First-principles data

According to r2SCAN, MoTi$_{5}$Zr$_{3}$ (No. 189) has an atomic volume of 19.3 Å^3/atom.
At the r2SCAN level, Ga$_{2}$InRu (No. 31) shows an atomic volume of 19.2 Å^3/atom.
According to r2SCAN+U, Fe$_{2}$La$_{5}$O$_{12}$ (No. 5) has an atomic volume of 14.9 Å^3/atom.
According to PBE, calcium bromide iodide (No. 11) has an atomic volume of 43.5 Å^3/atom.
At the r2SCAN level, F$_{6}$HgPb (No. 38) shows an atomic volume of 12.3 Å^3/atom.
At the r2SCAN+rVV10 level, BBeBrO$_{2}$ (No. 4) shows an atomic volume of 16.3 Å^3/atom.
According to r2SCAN, Cs$_{2}$N$_{2}$SZn$_{3}$ (No. 1) has an atomic volume of 25.6 Å^3/atom.
At the r2SCAN+U level, MnPdF4 (P2/c) shows an atomic volume of 13.3 Å^3/atom.
According to HSE06, plutonium tetrafluoride (No. 114) has an atomic volume of 13.4 Å^3/atom.
At the r2SCAN level, Gd$_{2}$IrRh (No. 225) shows an atomic volume of 20.5 Å^3/atom.
At the r2SCAN+U level, Ni$_{2}$O$_{9}$Sr$_{6}$ (No. 87) shows an atomic volume of 15.3 Å^3/atom.
At the r2SCAN level, TlCdF3 (P3m1) shows an atomic volume of 16.9 Å^3/atom.
According to r2SCAN, O$_{4}$ReTi (No. 65) has an atomic volume of 10.8 Å^3/atom.
At the r2SCAN level, CsTi2As2 (I4/mmm) shows an atomic volume of 28.1 Å^3/atom.
According to r2SCAN, Cu$_{3}$LiO$_{12}$V$_{4}$ (No. 146) has an atomic volume of 9.8 Å^3/atom.
At the r2SCAN+rVV10 level, I2O3 (C2) shows an atomic volume of 20.0 Å^3/atom.
At the r2SCAN level, Ho$_{2}$SbTe (No. 187) shows an atomic volume of 29.7 Å^3/atom.
According to PBEsol, Bi$_{4}$S$_{2}$Te (No. 160) has an atomic volume of 29.3 Å^3/atom.
At the r2SCAN level, lithium orthoniobate (No. 13) shows an atomic volume of 9.3 Å^3/atom. Experimentally, Li3NbO4 (C2/m) has a volume of 9.39 Å³/atom (20 K, diffraction).
At the PBE level, BeCO3 (Pna21) shows an atomic volume of 11.0 Å^3/atom.
At the r2SCAN level, Os$_{3}$Sc$_{2}$W (No. 194) shows an atomic volume of 17.0 Å^3/atom.
According to r2SCANh, HfO$_{6}$Ti$_{2}$ (No. 12) has an atomic volume of 11.8 Å^3/atom.
At the r2SCAN level, aragonite calcium carbonate shows an atomic volume of 11.2 Å^3/atom. In experiments on it, the volume is 11.35 Å³/atom (diffraction).
At the r2SCAN+rVV10 level, B$_{4}$Be$_{24}$C$_{11}$ (No. 44) shows an atomic volume of 6.7 Å^3/atom.
According to r2SCAN+U+rVV10, KCoCl3 (Pnma) has an atomic volume of 22.6 Å^3/atom.
At the r2SCAN level, Ca$_{2}$Cu$_{2}$Ge$_{3}$Zn (No. 11) shows an atomic volume of 18.9 Å^3/atom.
According to r2SCAN, B$_{2}$Co$_{13}$U$_{3}$ (No. 191) has an atomic volume of 12.4 Å^3/atom.
At the vdW-DF3-opt2 level, ClRhSe (No. 156) shows an atomic volume of 20.4 Å^3/atom.
According to r2SCAN, Lu$_{4}$O$_{9}$Pr$_{2}$ (No. 8) has an atomic volume of 14.1 Å^3/atom.
According to r2SCAN, CsLiZn2Se3 (P2221) has an atomic volume of 25.1 Å^3/atom.
At the r2SCAN0 level, F$_{6}$InSc (No. 87) shows an atomic volume of 16.3 Å^3/atom.
At the r2SCAN+rVV10 level, GdRbSe$_{3}$Zn (No. 63) shows an atomic volume of 28.4 Å^3/atom.